Computed values

Ca₂SrP₂O₈ in #166, +3.6% uniaxial strain along [0001]; HSE06@PBE; calculated energy gap 7.34 eV
InGa3S4 in P3m1; PBE+D3(BJ); calculated energy gap 1.26 eV
Na3PS4 in I-43m, +4.5% uniaxial strain along [111]; GGA-PBE; calculated energy gap 2.14 eV; vs measured: unstrained Na3PS4 (P-421c): band gap 4.05 eV (powder, UV-vis diffuse reflectance)
AgCuBr₂ in #160, +2.25% uniaxial strain along [0001], other dimensions held; revPBE; calculated energy gap 0.67 eV
CuSbPCl in #156; optB88-vdW; calculated energy gap 0.51 eV
Ge₅C₃ in #215, +2% uniaxial strain along [001]; B3LYP; calculated energy gap 0.55 eV
SnGeO₄ in #31, +2% uniaxial strain along [100], other dimensions held; PBE0@PBE; calculated energy gap 3.20 eV
BaSrTi₂O₆ (BST50) in #38; DFT-LDA; calculated energy gap 2.08 eV; vs measured: Ba0.5Sr0.5TiO3 (alloy, Pm-3m): optical gap 3.2 eV (film, spin-coated at 8000 rpm on Si, annealed at 850 C, Tauc plot from reflectance)